DFT results

## MgPtGa₃ (I4mm), lithium-on-magnesium substitution (Li_Mg), 11.1% Li
HSEsol results
density of states N(E) averaged over approximately E_F ± 0.4 eV: 0.278 states/eV per atom

## CrCo₈ (I4/mmm), iron-on-cobalt substitution (Fe_Co) (next to 11 Co and 1 Cr), 1 in 24
PBEsol results
remark: doubtful
density of states N(E) averaged over approximately E_F ± 0.4 eV: 1.264 states/eV per atom
spin polarisation near the Fermi level: -43.80 %
total spin moment m_s of the cell: 27.07 μB
largest single-site spin moment (m_max): 2.236 μB

## Ti4SnBiN2 (P-6m2)
MVS results
density of states N(E) averaged over approximately E_F ± 0.4 eV: 0.566 states/eV per atom

## CsTi₅Se₈ (C2/m), arsenic-on-selenium substitution (As_Se) (site 3 of 4), 1 in 16
LDA results
density of states N(E) averaged over approximately E_F ± 0.4 eV: 0.688 states/eV per atom

## Y₂Pt₂Bi (P4/mbm)
SOGGA results
remark: doubtful
density of states N(E) averaged over approximately E_F ± 0.4 eV: 0.422 states/eV per atom

## Ti₃SnH (Pm3̄m), neutral hydrogen-site vacancy (V_H), 35-atom cell
BEEF-vdW results
density of states N(E) averaged over approximately E_F ± 0.4 eV: 1.105 states/eV per atom

## Zr5TiN (Cm)
BEEF-vdW results
density of states N(E) averaged over approximately E_F ± 0.4 eV: 1.010 states/eV per atom
mixing energy relative to Zr₆N and Ti₆N in the P3̄1m structure: 26.19 meV/atom

## Fe3Ge (Fm-3m)
r2SCAN+rVV10 results
density of states N(E) averaged over approximately E_F ± 0.4 eV: 0.774 states/eV per atom
spin polarisation near the Fermi level: -49.39 %
largest single-site spin moment (m_max): 2.688 μB
lab value: Fe3Ge (Pm-3m): ordered moment = 2.2 μB (for Fe, by magnetisation measurements)

## Hf2Se3Te (P3m1)
r2SCAN results
density of states N(E) averaged over approximately E_F ± 0.4 eV: 0.142 states/eV per atom

## Ti₂Pd₃In (P3̄m1)
r2SCAN+rVV10 results
density of states N(E) averaged over approximately E_F ± 0.4 eV: 0.854 states/eV per atom

## ScFe2Pt9 (P4/mmm), neutral Pt vacancy (site 3 of 4), 24-atom cell
r2SCAN results
remark: not the ground state
density of states N(E) averaged over approximately E_F ± 0.4 eV: 0.671 states/eV per atom
spin polarisation near the Fermi level: -7.20 %
total spin moment m_s of the cell: 18.97 μB
largest single-site spin moment (m_max): 3.614 μB

## CaPdSn (P31m), Cu substituting for Pd (next to 6 Ca and 3 Sn), 1 in 9
SOGGA results
density of states N(E) averaged over approximately E_F ± 0.4 eV: 0.514 states/eV per atom

## IrSn2 (Fm-3m)
LDA results
density of states N(E) averaged over approximately E_F ± 0.4 eV: 0.435 states/eV per atom

## rock salt niobium carbide (Fm3̄m), magnesium-on-niobium substitution (Mg_Nb), 1 in 16
PBEsol results
density of states N(E) averaged over approximately E_F ± 0.4 eV: 0.354 states/eV per atom

## NbTi2Si3C6 (P3m1)
r2SCAN results
density of states N(E) averaged over approximately E_F ± 0.4 eV: 0.248 states/eV per atom

## Nb₂Au (I4/mcm)
LDA results
density of states N(E) averaged over approximately E_F ± 0.4 eV: 1.043 states/eV per atom

## Ca₂Pt₃Sb (R3̄m), neutral calcium-on-antimony antisite (Ca_Sb), 24-atom cell
HSE06 results
density of states N(E) averaged over approximately E_F ± 0.4 eV: 0.411 states/eV per atom

## Ti₂NbSn (P4/mmm)
HSE06 results
density of states N(E) averaged over approximately E_F ± 0.4 eV: 0.671 states/eV per atom

## Chevrel-phase Mo₆SnSe₈, antimony-on-tin substitution (Sb_Sn), 1 in 4
r2SCAN results
density of states N(E) averaged over approximately E_F ± 0.4 eV: 0.421 states/eV per atom

## Ti6N (P-31m)
r2SCAN results
density of states N(E) averaged over approximately E_F ± 0.4 eV: 0.819 states/eV per atom

## Ba₂Ag₄BiAs₃ (P4̄m2)
BEEF-vdW results
remark: doubtful
density of states N(E) averaged over approximately E_F ± 0.4 eV: 0.291 states/eV per atom

## Ti4Nb3Pt2 (P-3m1), neutral H interstitial, 36-atom cell
r2SCAN results
density of states N(E) averaged over approximately E_F ± 0.4 eV: 0.636 states/eV per atom

## Pd₉In₂Sb (P4/mmm), neutral indium-on-palladium antisite (In_Pd) (site 4 of 4), 24-atom cell
r2SCAN+D3(BJ) results
density of states N(E) averaged over approximately E_F ± 0.4 eV: 0.305 states/eV per atom

## YScPd (Pnma), cobalt-on-palladium substitution (Co_Pd), 1 in 8
HISS results
density of states N(E) averaged over approximately E_F ± 0.4 eV: 0.781 states/eV per atom